CaGeSeO6 [P312], (11-20) surface, 7.3 Å film
functional: r2SCAN+D3(BJ)
E_surf: 1.32 J/m²

Fe2UB6 [Immm]
functional: GGA-PBEsol
lattice constant a: 3.093 Å
lattice parameter b: 6.026 Å
unit cell dimension c: 8.162 Å
measured: a = 3.137, b = 6.181, c = 8.225 Å (single crystal, single-crystal X-ray diffraction, on the paper's own axes)

MoNi2Si2 [P4/mbm], (100) surface, 16.8 Å film
functional: rVV10
remark: doubtful: it includes the strain energy of another functional's geometry
E_surf: 2.25 J/m²

CuTa2O6 [P-1]
functional: r2SCAN+rVV10
remark: not the ground state; doubtful
hole effective mass (harmonic mean over directions): 1.147 mₑ

Ag5MgCa [I-4m2]
functional: DFT-LDA
remark: doubtful: it includes the strain energy of another functional's geometry
ΔE_f: -0.21 eV atom⁻¹

Ga7N3Sb4 [R3]
functional: HSE
ρ_calc: 6.190 g/cm3
⟨d_NN⟩: 2.218 Å
lattice constant a: 10.03 Å
unit cell dimension c: 9.396 Å
average nearest-neighbor distance around Sb (CN = 4): 2.620 Å

PdCoLaP2, slab model of the (110) surface, about 8 Å thick ({100} on the underlying tetragonal axes), with Ru for the outermost Co
functional: HISS
vacuum work function: 4.03 eV

Cs2AgBiI6 [Fm-3m]
functional: PET-MAD-S 1.6 (machine-learned potential)
ΔE_f: -1.16 eV atom⁻¹